## rocksalt ZrN
optB88-vdW results
isotropic shear modulus: 149 GPa
isotropic Young's modulus: 374 GPa
isotropic Poisson's ratio: 0.255
elastic constant C11: 542 GPa
elastic constant C12: 111 GPa
elastic constant C13: 111 GPa
observed: shear modulus = 159 GPa (NaCl type), Young's modulus = 510 GPa (fcc), Poisson's ratio = 0.25, C11 = 471 GPa (295 K, neutron scattering), C12 = 88 GPa (295 K, neutron scattering)